Simulation summary

Q: What does PBE give for BaMn2As4 in Fddd?
A: The cell parameter a is 5.814 Å, the unit-cell parameter b is 9.913 Å and the c is 21.59 Å.

Task: estimate the PBEsol result for MoN in P63/mmc (+1.6% biaxial strain in the (0001) plane).
Answer: cell parameter a 2.877 Å, c 11.20 Å, mass density 9.097 g cm⁻³, mean nearest-neighbour distance 2.159 Å, minimum distance from N to its nearest neighbors 2.145 Å and maximum distance from N to its first-shell neighbors 2.200 Å
In experiments on unstrained MoN (hexagonal), the density is 9.18 g/cm³ (theoretical (full) density).

Q: What does PBEsol give for HfGeO<sub>4</sub> (hafnium germanate) in Pmn2<sub>1</sub>, No. 31?
A: The cell parameter a is 3.834 Å, the unit-cell parameter b is 6.149 Å, the c is 9.017 Å, the mass density is 4.924 g cm⁻³, the mean nearest-neighbour distance is 1.828 Å and the minimum distance from Hf to its nearest neighbors is 1.916 Å.

Q: What does PBEsol give for Sc<sub>2</sub>GeSiO<sub>7</sub> in Cm, No. 8?
A: The cell parameter a is 6.478 Å, the unit-cell parameter b is 8.611 Å, the c is 4.823 Å, the mass density is 3.824 g cm⁻³ and the mean nearest-neighbour distance is 1.753 Å.

Q: What does PBEsol give for PtTa<sub>4</sub>C<sub>4</sub>Sn in P3m1, No. 156?
A: The cell parameter a is 3.578 Å, the c is 14.05 Å, the mass density is 11.57 g cm⁻³, the mean nearest-neighbour distance is 2.137 Å, the minimum distance from Pt to its nearest neighbors is 2.519 Å and the maximum distance from Pt to its first-shell neighbors is 2.670 Å.

Q: What does r2SCAN give for AuCu5Sn6 in P-3m1 (-0.75% uniaxial strain along [0001])?
A: The cell parameter a is 4.185 Å, the c is 15.23 Å, the mass density is 8.818 g cm⁻³, the mean nearest-neighbour distance is 2.608 Å, the minimum distance from Au to its nearest neighbors is 2.667 Å and the maximum distance from Au to its first-shell neighbors is 2.823 Å.

Q: What does PBE give for Bi<sub>2</sub>MnCrYb in P3m1, No. 156 ((0001) biaxial strain, ε = +3%)?
A: The cell parameter a is 4.566 Å, the c is 7.620 Å, the mass density is 8.423 g cm⁻³, the mean nearest-neighbour distance is 2.876 Å, the minimum distance from Bi to its nearest neighbors is 2.787 Å and the maximum distance from Bi to its first-shell neighbors is 2.854 Å.

Task: estimate the PBE+D3(BJ) result for α-TiNBr in Pmmn (-0.75% biaxial strain in the (001) plane).
Answer: cell parameter a 3.322 Å, unit-cell parameter b 3.896 Å, c 8.315 Å, mass density 4.376 g cm⁻³, mean nearest-neighbour distance 2.189 Å and minimum distance from Ti to its nearest neighbors 1.988 Å
In the lab, TiNBr (Pmmn) shows a = 3.927, b = 3.349, c = 8.332 Å (on the paper's own axes).

Q: What does r2SCAN give for NbTaAl<sub>2</sub>O<sub>8</sub> in Pnc2, No. 30 ((100) biaxial strain, ε = +0.75%)?
A: The cell parameter a is 4.730 Å, the unit-cell parameter b is 4.510 Å, the c is 11.38 Å, the mass density is 6.236 g cm⁻³, the mean nearest-neighbour distance is 1.886 Å and the minimum distance from Al to its nearest neighbors is 1.874 Å.

Task: estimate the PBE+D3(BJ) result for MoNbSe<sub>2</sub>Te<sub>2</sub> in P-6m2, No. 187 (under 4.5 GPa pressure).
Answer: cell parameter a 3.315 Å, c 13.04 Å, mass density 8.054 g cm⁻³, mean nearest-neighbour distance 2.649 Å, minimum distance from Mo to its nearest neighbors 2.528 Å and maximum distance from Mo to its first-shell neighbors 2.528 Å

Task: estimate the r²SCAN+rVV10 result for TaMoPt2Se8 in P-6m2 (+1.6% uniaxial strain along [1-100]).
Answer: cell parameter a 3.494 Å, c 24.95 Å, mass density 8.261 g cm⁻³, mean nearest-neighbour distance 2.550 Å, minimum distance from Se to its nearest neighbors 2.501 Å and maximum distance from Se to its first-shell neighbors 2.608 Å

Task: estimate the PBE result for LiInO in P4<sub>2</sub>22, No. 93 (under 2 GPa pressure).
Answer: cell parameter a 6.350 Å, c 4.948 Å, mass density 4.586 g cm⁻³, mean nearest-neighbour distance 1.954 Å, minimum distance from In to its nearest neighbors 2.274 Å and maximum distance from In to its first-shell neighbors 2.274 Å

Task: estimate the PBE result for BiSbAs<sub>2</sub>O<sub>10</sub> in P-1, No. 2.
Answer: cell parameter a 5.537 Å, unit-cell parameter b 5.766 Å, c 7.399 Å, mass density 5.120 g cm⁻³, mean nearest-neighbour distance 1.801 Å and minimum distance from Bi to its nearest neighbors 2.078 Å

Task: estimate the PBEsol result for SrCaTi2O6 in I-42m (-4.5% biaxial strain in the (001) plane).
Answer: cell parameter a 5.164 Å, c 8.082 Å, mass density 4.922 g cm⁻³, mean nearest-neighbour distance 2.024 Å, minimum distance from O to its nearest neighbors 1.886 Å and maximum distance from O to its first-shell neighbors 2.020 Å

Task: estimate the LDA result for Ni<sub>3</sub>PdSi<sub>4</sub> in Pm, No. 6.
Answer: cell parameter a 5.207 Å, unit-cell parameter b 3.349 Å, c 5.646 Å, mass density 6.659 g cm⁻³, mean nearest-neighbour distance 2.282 Å and interaxial angle β in the conventional cell 90.29 °

Task: estimate the PBE+U result for GdNi4P2 in P42/mnm.
Answer: cell parameter a 7.119 Å and c 3.621 Å